Calculated properties

Calculations on ZnCd2Hg3S3Te3 [Cm] with DFT-PBEsol yield a volume of 28.5 Å³ per atom.
Calculations on Nb$_2$LiKO$_6$ [R32] with DFT-PBE yield a volume of 12.3 Å³ per atom.
With rev-vdW-DF2, we obtain for Ge$_7$SiC$_8$ [P3m1] ((0001) in-plane biaxial strain of +0.8%) a volume of 13.1 Å³ per atom.
Calculations on MnAg$_2$GeSe$_4$ [I-42m] with PET-OMat-S (machine-learned potential) (remark: not the ground state) yield a volume of 22.4 Å³ per atom.
Experiment gives unstrained MgRh2O4 (Fd-3m) a volume of 11.08 Å³/atom (diffraction). Calculations on spinel MgRh2O4 [Fd-3m] (+1% biaxial strain in the (111) plane) with DFT-PBEsol yield a volume of 11.2 Å³ per atom.
With MACE-MPA-0 (machine-learned potential), we obtain for TiW2Si2C5 [R3m] a volume of 11.9 Å³ per atom.
Experimentally, unstrained CuAl (C2/m) has a volume of 14.03 Å³/atom (diffraction). With EAM (force field), we obtain for CuAl [R-3m] (under uniaxial strain of +1.2% in the [0001] direction) a volume of 13.1 Å³ per atom.
Calculations on LuGaPAs [Pmm2] (-0.8% biaxial strain in the (010) plane) with DFT-PBEsol yield a volume of 25.3 Å³ per atom.